First-principles data

FeB-type TiSi (Pnma) by r²SCAN+rVV10 → ΔEf -0.82 eV per atom; vs experiment: formation enthalpy = -145 kJ/mol, or -0.752 eV/atom (direct reaction calorimetry)
NaCrSi2O6 (C2/c, #15) by DFT-PBEsol → V/N 10.5 Å^3/atom; vs experiment: volume = 10.46 Å³/atom (diffraction)
FeGe2 (I4/mcm) by vdW-DF3-opt2 (remark: in its own antiferromagnetic order) → magnetic moment 0.00 μB/atom
CsBi4Te6 (C2/m, #12) by BLYP (remark: it relaxed far from the starting structure) → ΔEf -0.37 eV per atom